Calculated properties

When ordered Si1.5Sn0.5C (P3m1, no. 156) is calculated with CHGNet 0.3.0 (machine-learned potential), the average volume per atom is 15 Å3/atom.

When Mo6AlSi (P4/mmm, no. 123) is calculated with PET-OMAD-S (machine-learned potential), the average volume per atom is 15 Å3/atom.

We ran PET-OMat-S (machine-learned potential) on Pb3Mg2Se2Te3 (R3m, no. 160) and found that its average volume per atom is 30 Å3/atom.

When Ag2GeSSe2 (Cmc2_1, no. 36) is calculated with BEEF-vdW, the average volume per atom is 26 Å3/atom.

We ran DFT (PBEsol) on ordered Ba0.5Ca0.5Rh2In (P2/m, no. 10) (biaxially strained by +3.6% in the (001) plane) and found that its average volume per atom is 25 Å3/atom.

We ran HSE06 hybrid DFT on LaZn4Ga2 (Cmmm, no. 65) (P = 5 GPa) and found that its average volume per atom is 17 Å3/atom.

When Mg5CoNi2O8 (P4/mmm, no. 123) is calculated with MACE-MPA-0 (machine-learned potential) (remark: not the ground state), the average volume per atom is 10 Å3/atom.

We ran DFT (PBEsol) on IrTi7 (Fmmm) and found that its average volume per atom is 16 Å3/atom.

We ran r2SCAN meta-GGA on Nb4ZrFe5 (P4/mmm, no. 123) (P = 6 GPa) and found that its average volume per atom is 14 Å3/atom.

We ran rev-vdW-DF2 on CuNCO (Cmcm) (at 8 GPa) and found that its average volume per atom is 10 Å3/atom.

We ran MACE-MPA-0 (machine-learned potential) on ScFeC2 (Amm2, no. 38) and found that its average volume per atom is 11 Å3/atom.

When Co3CuAl2 (P3m1, no. 156) (P = 4.5 GPa) is calculated with r2SCAN meta-GGA (remark: doubtful), the average volume per atom is 12 Å3/atom.

When ordered Cs0.5Na0.5Br (P4/nmm, no. 129) is calculated with DFT (PBEsol), the average volume per atom is 38 Å3/atom.

When ordered InSb0.2As0.8 (I4/mmm, no. 139) (P = 2 GPa) is calculated with r2SCAN meta-GGA, the average volume per atom is 23 Å3/atom.

When Pb5ZnS2Te4 (Cm) is calculated with r2SCAN meta-GGA, the average volume per atom is 34 Å3/atom.

When Pb2CdSSe2 (I4mm, no. 107) is calculated with DFT (PBEsol), the average volume per atom is 26 Å3/atom.

We ran r2SCAN meta-GGA on K2TlNbO4 (I-42m, no. 121) and found that its average volume per atom is 20 Å3/atom.

When Ge2ZrF8 (C2/m) (-0.5% uniaxial strain along [010]) is calculated with r²SCAN+rVV10, the average volume per atom is 15 Å3/atom.

When SrMgS2 (Pmmn, no. 59) is calculated with DFT-LDA, the average volume per atom is 22 Å3/atom.

We ran CHGNet 0.3.0 (machine-learned potential) on NaCaIrH6 (P4/nmm, no. 129) (biaxially strained by +0.8% in the (001) plane) and found that its average volume per atom is 11 Å3/atom.

We ran PET-MAD-S 1.6 (machine-learned potential) on PbCd4Te5 (I4/mmm) and found that its average volume per atom is 30 Å3/atom.

We ran rev-vdW-DF2 on CISb (Pmmn) and found that its average volume per atom is 37 Å3/atom.

When TaPt7 (I4/mmm) is calculated with DFT (PBEsol), the average volume per atom is 15 Å3/atom.

When La3Mg4Y (P4/mmm) is calculated with WC, the average volume per atom is 29 Å3/atom.

We ran r2SCAN meta-GGA on BaRuO4 (I4_1/a, no. 88) (remark: not the ground state) and found that its average volume per atom is 17 Å3/atom.

We ran r²SCAN+SOC on Cs2NaZnF6 (Fm-3m, no. 225) (biaxially strained by +0.5% in the (111) plane) and found that its average volume per atom is 17 Å3/atom.

Measurements on IF5 (C2/c) at ambient pressure find a volume of 15.91 Å³/atom (diffraction). We ran rev-vdW-DF2 on IF5 (iodine(V) fluoride) (Cmc2_1, no. 36) (P = 2 GPa) and found that its average volume per atom is 15 Å3/atom.

We ran DFT (PBEsol) on MgY2Ag (P4mm, no. 99) and found that its average volume per atom is 25 Å3/atom.

When ZnPb3Se2Te2 (R3m, no. 160) is calculated with PET-MAD-S 1.6 (machine-learned potential), the average volume per atom is 30 Å3/atom.

We ran DFT (PBEsol) on RbTaBr3 (P6_3/mmc, no. 194) and found that its average volume per atom is 29 Å3/atom.

When Sc3GaAl2N6 (Cm, no. 8) ([001] axis strained uniaxially by -0.8%) is calculated with PET-MAD-S 1.6+D3(BJ) (machine-learned potential), the average volume per atom is 12 Å3/atom.

When Mo5Ni4 (I4/mmm, no. 139) is calculated with PET-OMat-S (machine-learned potential), the average volume per atom is 13 Å3/atom.